Calculated properties

formula	space group	case	measured	method	remark	atomic volume [Å3/atom]
K2ZrTaN6	P4/mmm	P4/mmm order with 33% unlike pairs	-	DFT-PBEsol	-	14.7
SmNaO₂	R-3m, #166	-	-	DFT-PBEsol	-	17.8
C8H10N2	P21/c	-	volume = 9.35 Å³/atom (295 K, diffraction)	CHGNet 0.3.0+D3(BJ) (machine-learned potential)	-	8.6
In₄NP₂As	Pm, #6	biaxially strained by -1% in the (100) plane	-	DFT-PBEsol	-	22.8
SrCoZn3	Pm-3m	at 15 GPa	-	DFT-PBEsol	-	16.8
NaCaYF₆	P3, #143	-	-	DFT-PBEsol	-	12.0
Ga₆AlAsSb₆	R3m, #160	biaxially strained by +1% in the (0001) plane	-	DFT-PBEsol	-	28.3
Hf5Te4	I4/m	-	-	PET-OMat-S (machine-learned potential)	-	24.3
Cu6SiO8	Fm-3m	at 6 GPa	-	rMS-RPBEl	-	11.8
In₄S₂Se₃Te	Pm, #6	-	-	DFT (LDA)	-	25.0
AsS2	C2/m	-	-	r²SCAN+D3(BJ)	-	20.6
Li₂CrBr₄	C2/m, #12	-	-	DFT-PBEsol	-	22.6
Mg₂HgZn₂Te₅	R3m, #160	-	-	DFT-PBEsol	-	31.4
CSe₂	Cmce, #64	under 0.5 GPa	-	DFT (LDA)	-	23.3
1T-NbSe₂	P-3m1, #164	-	NbSe2 (P-6m2): volume = 22.24 Å³/atom (diffraction)	rev-vdW-DF2	-	21.6
U₂PdC₂	I4/mmm, #139	-	-	hybrid DFT (HSE06)	doubtful	16.4
LiSc₄Ir₂	R-3m, #166	-	-	PET-OMat-S (machine-learned potential)	-	19.3
Ca3Ag3AsP2	P-6	-	-	PET-MAD-S 1.6 (machine-learned potential)	-	20.4
Sr₄As₂O	I4mm, #107	-	-	DFT-PBEsol	-	26.9
Mg₂ZrCu₄Ge	P4/mmm, #123	-	-	hybrid DFT (HSE06)	-	15.7
scheelite-type CaMoO4	I41/a	at 4 GPa	CaMoO4 (I41/a) at ambient pressure: volume = 12.98 Å³/atom (diffraction)	PET-OMat-S (machine-learned potential)	-	12.8
Al6NP4As	P3m1	-	-	optB86b-vdW	-	19.3
Pd6MnNiS8	P2/m	-	-	PET-OMat-S (machine-learned potential)	-	17.4
Sr₃Ca₃HfO₈	C2/m, #12	uniaxial strain ε = +2% along [001]	-	DFT (r2SCAN)	-	16.2